Simulation summary

formula  symmetry  system  functional  remark  net magnetization [Bohr magnetons per atom]  measured
Cu4Sn2SiGeO12  #146  -  PBE  -  0.20  -
La2FeO4  #64  -  r2SCAN  -  0.00  -
FeTaP2I2  P-6m2  -1.6% biaxial strain in the (0001) plane  vdW-DF-cx  -  0.17  -
MnCoAs4  #10  +2% biaxial strain parallel to (001)  LDA  -  0.13  -
VSn3S7Se  P3m1  +1% biaxial strain in the (0001) plane  r2SCAN  -  0.08  -
Sr2MnVO6  #123  at p = 4 GPa  PBE  -  0.27  -
FeCo7  #123  -  PBEsol  -  1.75  -
NaTiNBr  R3m  +3% biaxial strain in the (0001) plane  SCAN  -  0.25  -
double perovskite Ca2FeOsO6  P21/c  -  PBE+U  -  0.20  -
Li3Ti2SbO6  #12  -  PBE  -  0.17  -
MnFePt  #8  -  PBE  -  0.00  -
KCoF3  #123  at p = 1.5 GPa  r2SCAN  -  0.00  -
Sr4Fe4O11  #65  -  r2SCAN  -  0.92  -
La3NiMnO8  #63  -  PBE+U  -  0.00  -
Ni3Pd  #225  at p = 2.5 GPa  r2SCAN  -  0.60  Ni0.75Pd0.25 (alloy, Fm-3m) at ambient pressure: saturation moment per atom = 0.59 μB
RuCo  #156  [0001] axis strained uniaxially by +1.6%  WC  -  0.60  -
IrCo2  #12  -  PBE  -  1.16  -
TaV2MoO6  R3  -0.5% uniaxial strain along [0001]  PBEsol  -  0.32  -
TaVSe5  #107  at p = 2 GPa  revPBE  doubtful  0.03  -
Ca2Co3Si4  #72  -  PBE  -  0.00  -
V2STe2  #187  [1-100]–[11-20] shear strain: +1.8%  PBEsol  -  0.25  -
VZn2Ge  P4/mmm  -  PBEsol  -  0.17  -
Cs2CoSiO4  #36  -  PBE+U  -  0.00  -
Fe  I4/mmm  +0.8% biaxial strain in the (001) plane  r2SCAN  -  0.00  Fe (bct, I4/mmm): saturation moment per atom = 2.2 μB (40 K, 0.8 nm film on MgO(001), Au capped, polarised neutron reflection)
VNbO4  Pmmm  +1.5% biaxial strain in the (001) plane, other dimensions held  PBE  -  0.29  -
SbVS4  #187  cell parameters taken from SbNbS4  r²SCAN+rVV10  -  0.18  -
MnNiZn2Te4  #25  +1% biaxial strain parallel to (001)  PBE  doubtful: the k-mesh, or the interpolation on it, may be too coarse  0.41  -
NiIn2S4  Fd-3m  -2.25% uniaxial strain along [111], other dimensions held  PBEsol  -  0.15  -
BaMnSb2  #139  -  PW91  not the ground state  1.03  -
K2FeCoSe4  #5  -2.4% biaxial strain parallel to (001)  PBEsol  -  0.13  -
FeCo2Ni  #123  -  PBE  -  1.65  -
Fe3PtNi8  Pmmm  +1.5% biaxial strain in the (100) plane  PBEsol  -  1.17  -